CoPd4Ni2Cu (P4mm) (+2% biaxial strain in the (001) plane) was studied in HSE06 (remark: doubtful: it relaxed to a cell whose proportions differ from the given one's by over 8%), where its calculated energy gap equals 0.00 eV.
PtTlSe (C2/m) was studied in optB86b-vdW, where its calculated energy gap equals 0.00 eV.
Within PBEsol, Cu3Au2AgPb2 (Amm2) is found to have a calculated energy gap of 0.00 eV.
In3PAs2 (Imm2) ((001) in-plane biaxial strain of +0.8%) was studied in r2SCAN, where its calculated energy gap equals 0.30 eV. When unstrained In3PAs2 (alloy, F-43m) is measured, the band gap is 0.7 eV (0 K, transmission edge and photoluminescence).